## tetragonal Ba₂TaSnO₆ in P4/mmm, under biaxial strain of -1.2% in the (100) plane
PET-OMat-S (machine-learned potential) results
strain-induced change in total energy: 3.305 meV/atom
avg. in-plane stress (+ = tension): -3.047 GPa

## rhombohedral LiMnF₃ in R3̄
MACE-MPA-0 (machine-learned potential) results
remark: not the ground state
energy relative to the Pccn phase: 29.43 meV/atom

## trigonal ScAl₂N₃ in P3m1
DFT (PBEsol) results
lowest Γ-point phonon frequency excluding acoustic modes (imaginary reported as negative): 118.1 cm-1

## TaW in Cmme
DFT (PBEsol) results
mean density of states in a window of roughly ±0.2 eV centred on EF: 0.699 states/eV per atom
average Fermi velocity: 5.921 10⁵ m/s

## monoclinic WMn₃O₈ in C2/m
DFT (PBE) results
ΔEf: -1.83 eV per atom

## monoclinic SnSiO₄ in P2₁, +3% biaxial strain parallel to (001), zero out-of-plane strain
MACE-MPA-0+D3(BJ) (machine-learned potential) results
strain-induced change in total energy: 4.914 meV/atom
avg. in-plane stress (+ = tension): 1.438 GPa

## trigonal Ti₂SeTe₃ in P3m1
PBE+D3(BJ) results
remark: doubtful
mean density of states in a window of roughly ±0.2 eV centred on EF: 0.468 states/eV per atom

## orthorhombic MgSnO₂ in Imma
PBE+D3(BJ) results
average volume per atom: 16.4 A^3/atom

## hexagonal WHfS₂Te₂ in P6̄m2, +1% biaxial strain parallel to (0001), zero out-of-plane strain
rev-vdW-DF2 results
mean density of states in a window of roughly ±0.2 eV centred on EF: 0.464 states/eV per atom

## PtS-type PtO
AM05 results
average volume per atom: 12.7 A^3/atom
observed: volume = 12.34 Å³/atom (diffraction)

## tetragonal Ge₉Si in I4̄m2, under biaxial strain of -1.2% in the (001) plane
GFN1-xTB (tight binding) results
strain-induced change in total energy: 2.382 meV/atom
avg. in-plane stress (+ = tension): -1.337 GPa

## Zr3GeO8 in P4/mmm, at 4.5 GPa
B3LYP+D3(BJ) results
remark: doubtful: the step to a band edge, which was taken from another method's bands, may not hold here
calculated Eg^dir: 2.123 eV

## orthorhombic CdAgPO₄ in Cmcm, under biaxial strain of -1.5% in the (001) plane
RPBE results
calculated band-gap energy: 1.22 eV

## monoclinic Sc₂InN₃ in C2/m, [010]–[100] shear strain: +4.5%
DFT (PBEsol) results
calculated Eg^dir: 0.642 eV

## hexagonal MgY₂Te₄ in P6̄m2, under biaxial strain of -1% in the (0001) plane
DFT (PBE) results
calculated band-gap energy: 1.07 eV

## monoclinic InAlPAs in Pm, uniaxial strain ε = +1.5% along [010]
DFT (PBEsol) results
calculated Eg^dir: 0.985 eV